{"compound": "InGa2P2As", "space_group": "Imm2", "method": "GGA-PBEsol", "wavenumber of the lowest-lying optical phonon at the Brillouin zone centre (negative if imaginary) [cm^-1]": 64.07, "Tr(κ_L)/3 at 300 K [W m⁻¹ K⁻¹]": 24.06, "isotopically pure lattice thermal conductivity κ_pure at 300 K, averaged over x, y and z [W m⁻¹ K⁻¹]": 24.38}
{"compound": "KCuCdS2", "space_group": "Cmme", "method": "PET-OMAD-S (machine-learned potential)", "volume per atom [A^3/atom]": 23.6}
{"compound": "Cs4Cu2AuAg", "space_group": "Pmm2", "method": "HSE06 hybrid DFT", "remark": "doubtful: it relaxed to a cell whose proportions differ from the given one's by over 8%", "formation energy [eV per atom]": 0.10}
{"compound": "NbWMo4", "space_group": "Cmmm", "method": "GGA-PBEsol", "wavenumber of the lowest-lying optical phonon at the Brillouin zone centre (negative if imaginary) [cm^-1]": 159.5}
{"compound": "Sn4PbGeSi2", "space_group": "Cm", "method": "MGGAC", "computed E_gap [eV]": 0.00}
{"compound": "ScInAl2O6", "space_group": "P-3m1", "method": "HISS", "computed E_gap [eV]": 5.94}
{"compound": "Rb2NaHgF6", "space_group": "Fm-3m", "method": "optPBE-vdW", "remark": "doubtful: the average over energy may be far from the value at the Fermi level itself, and can even change the other way", "average DOS within approximately ±0.2 eV of the Fermi level [states/eV per atom]": 0.847}
{"compound": "Cs2SI4Br2", "space_group": "I4/mmm", "method": "r2SCAN meta-GGA", "highest Γ-point phonon frequency of the simulation cell [cm^-1]": 264.3}
{"compound": "Mg5SeTe4", "space_group": "I-4m2", "system": "on the lattice of Mg5STe4", "method": "r2SCAN+D3(BJ)", "wavenumber of the lowest-lying optical phonon at the Brillouin zone centre (negative if imaginary) [cm^-1]": 39.70, "mean high-frequency relative permittivity": 4.891, "zero-frequency electronic refractive index (directional average)": 2.212, "birefringence (n_e − n_o)": 0.001}
{"compound": "Mg2Y6Ga3Si", "space_group": "I4mm", "system": "-1.6% biaxial strain in the (001) plane", "method": "MACE-MPA-0 (machine-learned potential)", "remark": "without LO-TO splitting", "highest Γ-point phonon frequency [cm^-1]": 216}
{"compound": "ZnSe", "system": "+1.12% shear strain between [110] and [001]", "method": "sX-LDA", "computed E_gap [eV]": 2.27, "measured": "unstrained ZnSe (sphalerite, F-43m): band gap 2.58 eV (at Γ)"}
{"compound": "CdHgO2", "space_group": "R-3m", "method": "GGA-PBEsol", "remark": "without LO-TO splitting", "highest Γ-point phonon frequency [cm^-1]": 637}
{"compound": "TiNiSi4", "space_group": "R-3m", "method": "r2SCAN meta-GGA", "C33 [GPa]": 306.9, "C44 [GPa]": 105.2, "Hill-averaged Poisson ratio": 0.248, "longitudinal sound speed in the polycrystalline material [km/s]": 7.833, "polycrystalline transverse sound velocity [km/s]": 4.535, "Debye temperature Θ_D from the average sound velocity [K]": 613.1}
{"compound": "Ti2MoSn", "space_group": "Ama2", "method": "r2SCAN+SOC", "average DOS within approximately ±0.2 eV of the Fermi level [states/eV per atom]": 1.246}
{"compound": "ZnHgIn2F10", "space_group": "P-1", "method": "PET-MAD-S 1.6 (machine-learned potential)", "volume per atom [A^3/atom]": 14.2}
{"compound": "CaIr2SiPb", "space_group": "I4mm", "method": "HSE06 hybrid DFT", "formation energy [eV per atom]": -0.60}
{"compound": "zinc-blende BP", "space_group": "F-43m", "system": "+2% uniaxial strain along [110], other dimensions held", "method": "PBE0", "computed E_gap [eV]": 2.51, "measured": "unstrained BP (F-43m): band gap 2.0 eV (300 K)"}
{"compound": "ZrNbGe2Sb2", "space_group": "P4mm", "system": "-2% biaxial strain in the (001) plane", "method": "rev-vdW-DF2", "volume per atom [A^3/atom]": 20.2}
{"compound": "KSnFI2", "space_group": "P21/m", "method": "r2SCAN+rVV10", "volume per atom [A^3/atom]": 31.4}
{"compound": "MnGeO3", "space_group": "Pmma", "method": "HSE06 hybrid DFT", "remark": "not the ground state; doubtful", "computed E_gap [eV]": 0.81}
{"compound": "Pb2Mn2S3Te", "space_group": "Pm", "method": "MACE-MPA-0 (machine-learned potential)", "remark": "not the ground state; without LO-TO splitting", "highest Γ-point phonon frequency [cm^-1]": 285}
{"compound": "CuPt4", "space_group": "I4/m", "method": "EAM (force field)", "C44 [GPa]": 97.80, "Hill-averaged Poisson ratio": 0.376, "longitudinal sound speed in the polycrystalline material [km/s]": 4.327, "polycrystalline transverse sound velocity [km/s]": 1.929, "Debye temperature Θ_D from the average sound velocity [K]": 267.9}
{"compound": "PbNb2O6", "space_group": "C2/m", "method": "PBE0+SOC", "computed E_gap [eV]": 4.33}
{"compound": "Ca4Cl3FAt4", "space_group": "I-42m", "method": "PET-MAD-S 1.6+D3(BJ) (machine-learned potential)", "remark": "doubtful: it relaxed to a cell whose proportions differ from the given one's by over 8%", "formation energy [eV per atom]": -2.38}
{"compound": "La4PAsSb2", "space_group": "P2/m", "method": "N12", "formation energy [eV per atom]": -1.30}
{"compound": "Sr3Y2O6", "space_group": "I4/mmm", "method": "HISS+SOC", "computed E_gap [eV]": 4.85}
{"compound": "SrCaNI", "space_group": "P-3m1", "system": "-1% biaxial strain in the (0001) plane", "method": "mTASK", "computed E_gap [eV]": 3.57}
{"compound": "BaZnS2O8", "space_group": "R-3", "method": "r2SCAN meta-GGA", "m_e* [m_e]": 0.53}
{"compound": "Hf2S", "space_group": "P63/mmc", "method": "GGA-PBEsol", "remark": "without LO-TO splitting", "highest Γ-point phonon frequency [cm^-1]": 328}
{"compound": "Hg5Se4Te", "space_group": "R-3m", "method": "HISS", "remark": "doubtful", "average DOS within approximately ±0.2 eV of the Fermi level [states/eV per atom]": 0.274}
{"compound": "CaAgCuSi2", "space_group": "I-4m2", "system": "at 6 GPa", "method": "r2SCAN-L", "volume per atom [A^3/atom]": 16.7}
{"compound": "RbK2P", "space_group": "Fm-3m", "method": "PBEsol+D3(BJ)-ATM", "compression modulus [GPa]": 20}